Within HISS, LaNiPdAs2 (I-4m2) (biaxially strained by +1.5% in the (110) plane) is found to have a V/N of 18.3 Å³/atom.
When InP (P63mc) is measured, the band gap is 1.42 eV (nanostructure, 300 K, photoluminescence). wurtzite InP (P63mc) (+1.5% uniaxial strain along [1-100]) was studied in DFT-HSE06, where its calculated smallest direct gap equals 1.368 eV.
Within HISS, WRu2 (P-1) is found to have a V/N of 14.2 Å³/atom.
In the lab, unstrained TiSe2 (1T, normal state (1x1x1), P-3m1) shows a band gap of 0.08 eV (300 K, ARPES). 1T-TiSe2 (P-3m1) (+4.5% shear strain between [1-100] and [0001]) was studied in rMS-RPBEl, where its calculated band gap equals 0.00 eV.
Within r2SCAN+SOC, Ti2MoZn3 (P4/mmm) is found to have a DOS near E_F (about ±0.2 eV) of 0.768 states/eV per atom.
Ca2LaFeO6 (Fm-3m) was studied in DFT-PBEsol (remark: not the ground state; doubtful: two programs disagree under PBEsol), where its lowest zone-center optical phonon frequency (negative if imaginary) equals -222.5 cm⁻¹.
InAlS3 (R3m) (biaxially strained by +2.25% in the (0001) plane) was studied in r2SCAN+D3(BJ), where its V/N equals 22.3 Å³/atom.
SrCo2Ge2 (I4/mmm) was studied in SevenNet-l3i5 (machine-learned potential), where its V/N equals 17.9 Å³/atom.
Within MACE-MPA-0 (machine-learned potential), Gd3Sc3TeO12 (R3) is found to have a G_H of 63.43 GPa, a polycrystalline Young's modulus (Hill) of 164.4 GPa, an ω_max(Γ) of the simulation cell of 663.2 cm⁻¹, a mixing energy relative to Gd6TeO12 and Sc6TeO12 in the R-3 structure of 21.84 meV per atom, an isotropic Poisson ratio (VRH) of 0.296 and a longitudinal sound velocity v_l (polycrystalline) of 5.953 km/s.
Within mBEEF, CsAuS3 (C2/c) is found to have a calculated smallest direct gap of 2.607 eV.
YMoN3 (P21/m) was studied in DFT-r2SCAN, where its V/N equals 15.4 Å³/atom.
Within DFT-PBEsol, SrYNO (P4/mmm) is found to have a bulk elastic modulus of 129 GPa.
Within rVV10, VSn (I4/mmm) is found to have a DOS near E_F (about ±0.4 eV) of 0.770 states/eV per atom.
Within DFT-PBEsol, half-Heusler HfNiPb is found to have a calculated band gap of 0.24 eV.
LiFeZrSnO6 (R3) was studied in DFT-PBEsol (remark: not the ground state), where its bulk elastic modulus equals 138 GPa.
WReS3Te (P3m1) (shear strain of +2.25% between the [0001] and [1-100] directions) was studied in HSE06+D3(BJ), where its calculated band gap equals 0.00 eV.
Within DFT-HSE06, YAu2Zn3 (P6/mmm) (same cell size and shape as YNi2Zn3) is found to have a calculated band gap of 0.00 eV.
Within WC, BaPbSe2 (P4/mmm) is found to have a G_H of 23.84 GPa, a polycrystalline Young's modulus (Hill) of 61.30 GPa, an elastic constant C11 of 80.05 GPa, an elastic constant C12 of 48.45 GPa and an elastic constant C13 of 13.50 GPa.
CoSn2 (I4/mcm) (-1.2% uniaxial strain along [100]) was studied in LDA (VWN), where its calculated band gap equals 0.00 eV.
Within DFT-r2SCAN, Tl2SnHg2Te4 (C2/m) is found to have an average Hg-site bond length (4 nearest neighbors) of 2.912 angstrom.
Within DFT-HSE06, HfRu2B2 (I4/mmm) is found to have a DOS near E_F (about ±0.2 eV) of 0.347 states/eV per atom.
Within DFT-r2SCAN, Sr2ScTaO6 (I4/m) (remark: doubtful) is found to have a direction-averaged hole mass m_h (harmonic mean) of 2.093 m₀.
Within DFT-HSE06, BaYAgSe3 (Cmcm) (on the lattice of BaYAgTe3) is found to have a calculated smallest direct gap of 2.476 eV.
Al2CO (P-4m2) was studied in DFT-r2SCAN, where its ΔH_f equals -1.47 eV atom⁻¹.